Formula & Symmetry & Case & Method & Calculated electronic band gap [eV] & experiment \\
\hline
hexagonal CsFeI$_3$ & P6$_3$/mmc, no. 194 & ISPIN = 1 & HISS & 3.8 & - \\
rhombohedral cadmium zirconate (CdZrO$_3$) & R$\bar{3}$c, no. 167 & - & r2SCANh & 3.9 & - \\
orthorhombic Ta$_4$Ga$_3$Al & Pmm2, no. 25 & uniaxial strain ε = +1.5% along [001] & v2-sregTM & 0.0 & - \\
NiAlSn & I4mm & - & MN15-L & 0.0 & - \\
tetragonal WPt$_4$ & I4/m, no. 87 & - & rSCAN & 0.0 & - \\
hexagonal lanthanum trichloride (LaCl$_3$) & P6$_3$/mmc, no. 194 & - & HSE06 & 4.9 & LaCl3 (P63/m): band gap = 7.0 eV \\
monoclinic InAl$_3$BN$_5$ & Cm, no. 8 & - & HSE06 & 3.5 & - \\
orthorhombic elemental nitrogen (N) & Cmcm, no. 63 & - & HSE06+D3 & 9.6 & N2 (Pa-3): optical gap = 8.5 eV (film, 6 K, VUV absorption) \\